DFT results

## cubic silver tantalate (Pm-3m, No. 221)
PBEsol results
V/N: 12.4 A^3/atom
experimental value: AgTaO3 (R3c): volume 12.10 Å³/atom (diffraction)

## Al2O3 (R3m), -2% biaxial strain in the (0001) plane
PET-OMAD-S (machine-learned potential) results
V/N: 8.8 A^3/atom
experimental value: unstrained Al2O3 (R-3c): volume 8.49 Å³/atom (298 K, diffraction)

## monoclinic Li2AsPS6 (Cm, No. 8), biaxially strained by +1% in the (100) plane
PET-OMat-S+D3(BJ) (machine-learned potential) results
V/N: 20.1 A^3/atom

## Ti2TaWCo8 (R3m), +1% biaxial strain in the (0001) plane
EAM (force field) results
V/N: 13.1 A^3/atom

## tetragonal calcium zirconate (P4mm, No. 99)
r²SCAN results
V/N: 14.2 A^3/atom
experimental value: CaZrO3 (Pm-3m): volume 12.99 Å³/atom (diffraction)

## rhombohedral potassium niobate
PBE results
V/N: 13.4 A^3/atom
experimental value: KNbO3 (P4mm): volume 12.98 Å³/atom (diffraction)

## CsCl-type AuY
PBE results
V/N: 23.4 A^3/atom
experimental value: volume 22.54 Å³/atom (diffraction)

## 2H-aluminum phosphide
WC results
V/N: 20.8 A^3/atom

## tetragonal IrV, biaxially strained by +0.75% in the (001) plane
PET-OMat-S (machine-learned potential) results
V/N: 14.0 A^3/atom
experimental value: unstrained IrV (P4/mmm): volume 13.79 Å³/atom (diffraction)

## RuRh (Cmmm)
PBEsol results
V/N: 13.8 A^3/atom

## MoPO5 (P4/n)
PBEsol results
V/N: 11.6 A^3/atom
experimental value: MoPO5 (Cc): volume 12.23 Å³/atom (300 K, diffraction)

## tetragonal chromium(II) oxide (P4_2/mmc, No. 131)
SCAN results
V/N: 11.5 A^3/atom

## rhombohedral GaBNSb (R3m, No. 160)
SevenNet-0 (machine-learned potential) results
V/N: 16.1 A^3/atom

## trigonal Cu5Co9 (P3m1, No. 156), biaxially strained by -0.8% in the (0001) plane
MEAM (force field) results
V/N: 11.3 A^3/atom

## tetragonal lithium calcium silicate (I-42m, No. 121)
PBEsol results
V/N: 10.2 A^3/atom
experimental value: volume 10.33 Å³/atom (diffraction)

## trigonal GaB2N2As (P3m1, No. 156), under 10 GPa pressure
LDA results
V/N: 9.7 A^3/atom

## monoclinic Ge2Sc2Te5 (Cm, No. 8)
PET-OMat-S (machine-learned potential) results
V/N: 29.5 A^3/atom

## Nb2W2SSe7 (P3m1), at 2 GPa
PBE+D3(BJ) results
V/N: 19.5 A^3/atom

## tetragonal Sn2InAu (P4mm, No. 99)
PBEsol results
V/N: 23.3 A^3/atom

## tetragonal strontium diazenide (I4/mmm, No. 139)
LDA results
V/N: 14.3 A^3/atom

## tetragonal Al2MgS2Se2 (I4_1md, No. 109)
PBEsol results
V/N: 20.3 A^3/atom

## SbTe4 (P4/mcc)
PBE results
V/N: 33.9 A^3/atom

## cubic SrTiO3 (Pm-3m)
PBEsol results
V/N: 11.8 A^3/atom
experimental value: volume 11.91 Å³/atom (diffraction)

## rutile hafnium oxide
SevenNet-l3i5 (machine-learned potential) results
V/N: 12.7 A^3/atom
experimental value: HfO2 (P21/c): volume 11.53 Å³/atom (diffraction)